Computed values

[DFT (r2SCAN)] C (carbon) (space group Fd-3m), (111)-oriented surface, hydrogen-terminated film, 12.4 Å thick: calculated band gap = 3.10 eV; vs measured: bulk C (diamond, Fd-3m): band gap = 5.4 eV (298 K)
[PET-OMat-S+D3(BJ) (machine-learned potential)] Te2As2S (space group C2/m) (remark: doubtful: it relaxed to a cell whose proportions differ from the given one's by over 8%; without LO-TO splitting): top optical phonon = 254 cm-1
[MS2] IrRu2MoO8 (space group Pm): density of states within about 0.4 eV of the Fermi level = 0.385 states/eV per atom, spin polarisation near the Fermi level = 12.39 %, largest spin moment on one atom = 0.953 μB
[DFT (r2SCAN)] Sr (space group Im-3m), (001) surface, 7.0 Å film: mean distance to the nearest neighbour = 4.224 Å, distance between the film's outermost nuclei = 5.015 Å, shortest distance between two atoms = 4.224 Å
[MACE-MPA-0 (machine-learned potential)] α-bismuth trioxide (space group P21/c), (010)-oriented surface, 8.1 Å slab: surface energy = 0.30 J/m2
[DFT (PBE)] L12 AuPd3, (111)-oriented surface, 6.8 Å slab: work function = 5.38 eV
[DFT (PBEsol)] TiWN2 (space group P-3m1): density of states within about 0.2 eV of the Fermi level = 0.221 states/eV per atom
[DFT (PBEsol)] TiZr2HfO8 (space group I-4) (remark: doubtful: the cell and its end members may not have kept one structure): energy of mixing from HfZr3O8 and HfTi3O8 in the I-42m structure = -20.48 meV/atom
[DFT (PBE)] TaSi2, (001) film, about 9 Å thick, with Nb for the outermost Ta: work function = 4.13 eV
[PBE+D3] MgGeN2 (magnesium germanium nitride) (space group P3m1), (11-20)-oriented surface, 8.1 Å slab (remark: doubtful: it includes the strain energy of another functional's geometry): surface energy = 1.41 J/m2
[DFT (PBEsol)] ordered Ge0.4Si0.6 (space group Cm), neutral Li interstitial (Li_i), 30-atom supercell: largest shift of a host atom = 0.108 Å
[PET-OMAD-S (machine-learned potential)] BaSrGa3Al (space group P3m1): elastic constant C44 = 23.39 GPa, Poisson's ratio (Hill average) = 0.218, longitudinal speed of sound in a polycrystal = 3.955 km/s, transverse speed of sound in a polycrystal = 2.375 km/s, elastic Debye temperature = 261.0 K
[DFT-LDA] ordered Sc0.5Al0.5N (space group Cm), neutral Sc vacancy (V_Sc) (site 2 of 3), 36-atom supercell (remark: doubtful): net spin moment of the cell = 0.081 μB, largest spin moment on one atom = 0.015 μB
[MACE-MPA-0 (machine-learned potential)] Ga5InN6 (space group P1), neutral Ga vacancy (V_Ga) (site 4 of 5), 24-atom supercell, referenced to the pure elements: defect formation energy = 6.73 eV
[DFT (PBEsol)] AlGaIn2P4 (space group Cm), neutral P vacancy (V_P) (site 5 of 8), 32-atom supercell (remark: doubtful): net spin moment of the cell = 0.314 μB, largest spin moment on one atom = 0.026 μB
[SevenNet-l3i5 (machine-learned potential)] ZnO (zinc(II) oxide) (space group P42/mnm): volume = 13.0 Å³/atom; vs measured: ZnO (P63mc): volume = 11.80 Å³/atom (diffraction)